Cu2MoO5 (C2/m) by HSE06 => volume 13.8 Å³ per atom
VMoO5 (P4/n, No. 85) by r²SCAN+U+rVV10 => volume 12.7 Å³ per atom; vs measured: volume 13.30 Å³/atom (diffraction)
AgCrP2S6 (C2/c, No. 15) by r²SCAN+rVV10 => volume 20.2 Å³ per atom; vs measured: AgCrP2S6 (P2/c): volume 20.25 Å³/atom (293 K, diffraction)
AgMn6(P3O10)(P2O7)2 (P21/m) by r²SCAN+U => volume 11.8 Å³ per atom; vs measured: volume 12.21 Å³/atom (diffraction)
CuHf6N4 (Cmcm, No. 63) by r²SCAN => volume 13.4 Å³ per atom
SrCu4Sn2 (I4/mcm, No. 140) by PBEsol => volume 18.1 Å³ per atom
LaNi2AsO6 (P1, No. 1) by r²SCAN+U+rVV10 => volume 12.1 Å³ per atom
Sr2Au17 (R-3m, No. 166) by r²SCAN+rVV10 => volume 19.6 Å³ per atom
HoMn2Ge2 (I4/mmm, No. 139) by r²SCAN => volume 17.9 Å³ per atom
CdI2-type TiTe2 by r²SCAN+rVV10 => volume 27.3 Å³ per atom; vs measured: volume 26.76 Å³/atom (diffraction)
CuAu-ordered In0.5Ga0.5Sb by r²SCANh => volume 31.7 Å³ per atom
PbErCuSe3 (Pnma, No. 62) by r²SCAN => volume 23.9 Å³ per atom
Sc3SnN2 (P6_3/mmc, No. 194) by r²SCAN+rVV10 => volume 14.9 Å³ per atom
MnFeGa2 (Pmmm, No. 47) by r²SCAN => volume 13.5 Å³ per atom
LiSbSe2 (Pnma, No. 62) by r²SCAN+rVV10 => volume 25.1 Å³ per atom
CaTi4(PO4)6 (R-3, No. 148) by HSE06 => volume 12.9 Å³ per atom
Sr3CaTi4O12 (Pm) by r²SCAN => volume 11.8 Å³ per atom
sinhalite (MgAlBO4) by r²SCAN+rVV10 => volume 8.6 Å³ per atom; vs measured: volume 8.66 Å³/atom (diffraction)
Li2AuSb (F-43m, No. 216) by r²SCAN+rVV10 => volume 17.4 Å³ per atom; vs measured: volume 16.71 Å³/atom (diffraction)
CuBSeS (I2_12_12_1, No. 24) by HSE06 => volume 15.5 Å³ per atom
DyCu2Si2 (I4/mmm, No. 139) by r²SCAN => volume 15.5 Å³ per atom
LiScSi2O6 (C2/c, No. 15) by r²SCAN => volume 11.0 Å³ per atom; vs measured: volume 11.02 Å³/atom (diffraction)
alumotantite (AlTaO4) by r²SCAN+rVV10 => volume 9.9 Å³ per atom; vs measured: volume 10.06 Å³/atom (diffraction)
LaGa2Al2 (I4/mmm) by r²SCAN => volume 20.3 Å³ per atom